{"compound": "tetragonal CeHfN2", "space_group": "P4/mmm", "method": "DFT-PBE", "calculated energy band gap [eV]": 0.00}
{"compound": "monoclinic AlGa2As3", "space_group": "Cm", "method": "MS2", "calculated largest energy gap near the Fermi level [eV]": 1.432, "calculated ε(lowest unoccupied) − ε(highest occupied) [eV]": 1.432}
{"compound": "Ca2CuAl7", "space_group": "P4mm", "system": "neutral Ca vacancy (next to 12 Al and 4 Cu), 40-atom cell, from the pure elements", "method": "DFT (r2SCAN)", "E_f [eV]": 3.14}
{"compound": "EuGe2-type barium disilicide", "method": "DFT-PBE", "formation energy [eV/atom]": -0.35, "experiment": "BaSi2 (Pnma): formation enthalpy = -140 kJ/mol (powder, Knudsen effusion vapour pressures)"}
{"compound": "hexagonal ZrWN2", "space_group": "P-6m2", "system": "(11-20) surface plane, 5.5 Å thick", "method": "DFT (r2SCAN)", "workfunction [eV]": 3.12}
{"compound": "orthorhombic HfV3Si4Ge4", "space_group": "C222", "method": "SevenNet-0 (machine-learned potential)", "arithmetic mean of the Voigt and Reuss shear moduli [GPa]": 45.19, "isotropic Young's modulus in the Voigt–Reuss–Hill (VRH) scheme [GPa]": 123.1, "max. Γ phonon freq. (computed cell) [cm-1]": 340.1, "formation energy referenced to the F222 phases of VSiGe and HfSiGe [meV/atom]": 15.96}
{"compound": "trigonal InGa3Se3S", "space_group": "P3m1", "system": "indium-site lead, 1 out of 4", "method": "DFT (LDA)", "remark": "doubtful", "total magnetic moment per cell [μ_B]": 0.000, "largest atomic spin magnetic moment [μ_B]": 0.000}
{"compound": "wurtzite silicon carbide", "system": "carbon-site boron, -0.75% biaxial strain in the (0001) plane, 1/18 doping", "method": "DFT-PBE", "calculated largest energy gap near the Fermi level [eV]": 1.779, "calculated ε(lowest unoccupied) − ε(highest occupied) [eV]": 0.000, "experiment": "undoped SiC (2H, P63mc): band gap = 3.35 eV (indirect)"}